Within SCAN, tetragonal Fe₄HfSi₃ (P4/mmm) (-1% (001) biaxial strain) is found to have an atomic volume of 11.1 Å³ per atom. Within DFT-r2SCAN, CuPdIn (C2/m) is found to have a mean Cu-site bond distance (CN = 12) of 2.807 Å. Within DFT-r2SCAN, Ta3NbAsP3 (Cm) is found to have a lattice parameter a of 11.97 Å, a b of 3.347 Å, a lattice parameter c of 6.736 Å, a D_calc of 10.30 g/cm^3, a ⟨d_NN⟩ of 2.539 Å and a conventional unit-cell parameter β of 106.4 °. Within DFT-HSE06, Ba2Ga3Si3In2 (C2) (remark: doubtful: it includes the strain energy of another functional's geometry) is found to have a ΔH_f of -0.24 eV per atom. Ba2Cu3AgO4 (C2/m) was studied in PET-OMat-S (machine-learned potential), where its lowest optical phonon frequency at Γ (imaginary shown as negative) equals 31.42 cm-1. Within r2SCAN-L, tetragonal Ca₂SSb₂Sr₂ (I4/mmm) is found to have an atomic volume of 32.6 Å³ per atom. Within BEEF-vdW, AsS5F (P1) (remark: doubtful: it relaxed to a cell whose proportions differ from the given one's by over 8%) is found to have a ΔH_f of -0.43 eV per atom. orthorhombic BaNiPt (Imma) was studied in DFT-HSE06, where its DOS within ~0.4 eV of E_F equals 0.282 states/eV per atom and its maximum zone-centre vibrational frequency of the computational cell equals 165.0 cm-1. Within DFT-PBEsol, orthorhombic ordered Ba₀.₅Sr₀.₅Al₂S₂Se₂ (C222) (P = 4 GPa) (remark: without LO-TO splitting) is found to have an ω_max(Γ) of 494 cm-1. In the lab, unstrained CuInS2 (I-42d) shows a highest zone-centre phonon of 328 cm⁻¹ (infrared spectroscopy). Within DFT-r2SCAN, chalcopyrite CuInS₂ (I4̄2d) (+1.5% (001) biaxial strain) (remark: without LO-TO splitting) is found to have an ω_max(Γ) of 313 cm-1. Within DFT-r2SCAN, hexagonal KLiSe (P6̄m2) (keeping the KLiS lattice) is found to have a ⟨d_NN⟩ of 2.704 Å and a mean Se-site bond distance (CN = 3) of 2.393 Å. tetragonal Co₃Fe₂Mn (P4/mmm) (-2.4% (110) biaxial strain) was studied in DFT (LDA), where its magnetic moment equals 2.29 μ_B/atom. Within DFT-r2SCAN, cubic Rh₃Ru (Pm3̄m) (keeping the Rh₃Co lattice) is found to have a lowest optical phonon frequency at Γ (imaginary shown as negative) of 186.3 cm-1. tetragonal Al₃RhRu₂ (P4/mmm) was studied in DFT-PBEsol, where its intrinsic resistivity at 300 K equals 8.9 μΩ·cm. cubic InY₂Zn (Fm3̄m) was studied in DFT-HSE06, where its lowest optical phonon frequency at Γ (imaginary shown as negative) equals 115.2 cm-1. tetragonal F₅FrPb₂ (I4/mmm) was studied in MS0, where its ΔH_f equals -2.36 eV per atom. tetragonal CuNi₃ (P4/mmm) was studied in DFT-r2SCAN, where its magnetic moment equals 0.48 μ_B/atom. tetragonal Nb₂ScSi₂ (P4/mbm) was studied in DFT (LDA), where its calculated energy gap equals 0.00 eV. Within DFT-PBEsol, rhombohedral AuNa₃Te₂ (R3̄c) (remark: without LO-TO splitting) is found to have an ω_max(Γ) of 200 cm-1. Within DFT (LDA), Ti3Zn2Ga (P-3m1) is found to have a ΔH_f of -0.31 eV per atom. Within BEEF-vdW, tetragonal ordered Sr₀.₂₅Ca₀.₇₅S (P4/mmm) (under uniaxial strain of -0.75% in the [110] direction) is found to have an atomic volume of 24.8 Å³ per atom. tetragonal perovskite O₃PbTi (applied [001]–[100] shear of +2.25%) was studied in PET-OMAD-S (machine-learned potential), where its strain energy equals 1.097 meV/atom and its shearing stress (τ) equals 1.238 GPa. tetragonal LiNaSe (P4₂/mmc) was studied in DFT-r2SCAN, where its ΔH_f equals -1.30 eV per atom. EuMgZnAl (F-43m) (at 1.5 GPa) was studied in DFT-PBEsol (remark: without LO-TO splitting), where its ω_max(Γ) equals 253 cm-1.